DFT results

AgCuIn2Te4 [I-42m], -2% isotropic strain within the (001) plane | LDA | energy relative to the unstrained cell 4.136 meV/atom | mean in-plane stress, positive in tension -1.106 GPa
4H-zinc(II) sulfide, uniaxial strain ∥ [11-20]: +1.2% | r²SCAN | lattice constant a 3.806 Å | lattice constant c 12.44 Å | density 4.113 g/cm³ | mean distance to the nearest neighbour 2.334 Å | shortest distance from S to its first shell of neighbours 2.334 Å | longest distance from S to its first shell of neighbours 2.341 Å [experiment: unstrained ZnS (4H, P63mc): a = 3.82, c = 12.48 Å; unstrained ZnS (phase not stated): density = 4.08 g/cm³]
KGaSnS4 [I-4], +1.5% biaxial strain in the (001) plane | rev-vdW-DF2 | energy relative to the unstrained cell 1.584 meV/atom | mean in-plane stress, positive in tension 0.597 GPa
gold [R-3m] | vdW-DF-C09 | resistivity times mean free path, ρλ (along c) 8.994 10⁻¹⁶ Ω m²
CuZnHgBS4 [I-4] | r²SCAN (remark: without LO-TO splitting) | highest zone-center phonon frequency 627 cm⁻¹
Rb2HgGeSe4 [I-42m] | TASK | calculated smallest direct gap 2.621 eV
ScAgIn2 [Fm-3m] | HSE06 (remark: without LO-TO splitting) | highest zone-center phonon frequency 188 cm⁻¹
CuInSiTe4 [I-4] | AM05 (remark: doubtful) | mean electron effective mass 0.45 electron masses
ordered AlP0.8Sb0.2 [I-4m2] | r²SCAN (remark: without LO-TO splitting) | highest zone-center phonon frequency 461 cm⁻¹
Ti3ZnAl2 [P4/mmm] | r2SCAN+SOC | volume 15.8 Å³ per atom
zirconium monogermanide [Cmcm] | PBEsol | density of states within about 0.2 eV of the Fermi level 0.323 states/eV per atom | mean Fermi velocity 4.084 10⁵ m/s | Drude plasma energy (mean over directions) 3.317 eV | resistivity times mean free path, ρλ (mean over directions) 25.18 10⁻¹⁶ Ω m² | energy relative to the Fm-3m structure -85.35 meV/atom
Cd6ZnSe7 [R3m] | LDA | calculated smallest direct gap 0.393 eV
nitratine (NaNO3) [R-3c] | MACE-MPA-0+D3(BJ) (machine-learned potential) | volume 12.6 Å³ per atom [experiment: volume = 12.48 Å³/atom (293 K, diffraction)]
wolframite-type gallium orthotantalate, +2.4% biaxial strain parallel to (001), zero out-of-plane strain | GLLB-SC | calculated smallest direct gap 6.032 eV
scandium disilicide [Cmcm] | r²SCAN (remark: without LO-TO splitting) | highest zone-center phonon frequency 454 cm⁻¹
Ga4BNP4 [R3m] | r²SCAN | lowest optical phonon at the zone centre (negative if imaginary) 65.31 cm⁻¹
CoCrO3 [R-3] | revPBE0 | largest spin moment on one atom 2.584 μB
NbCu2 [P6/mmm], lattice parameters set to NbAu2 values | r2SCAN+rVV10 | density of states within about 0.2 eV of the Fermi level 0.374 states/eV per atom | mean Fermi velocity 4.181 10⁵ m/s
AlB2N3 [P3m1], +2% biaxial strain in the (11-20) plane | r²SCAN (remark: without LO-TO splitting) | highest zone-center phonon frequency 1130 cm⁻¹
Mg3Sb2O8 [R-3m] | HSE06 | calculated smallest direct gap 3.217 eV
ZrMoS2Te2 [P-6m2] | r2SCAN+rVV10 | density of states within about 0.2 eV of the Fermi level 0.552 states/eV per atom | largest spin moment on one atom 0.018 μB
ordered TlGaS1.5Te0.5 [P3m1], at p = 2 GPa | GW (G0W0@PBE) | calculated band gap 0.24 eV
YSbV2O8 [I-4m2] | PET-OMat-S (machine-learned potential) | volume 13.9 Å³ per atom
LiTiTe2 [P-3m1], lattice parameters set to LiScTe2 values | r²SCAN | lowest optical phonon at the zone centre (negative if imaginary) 80.71 cm⁻¹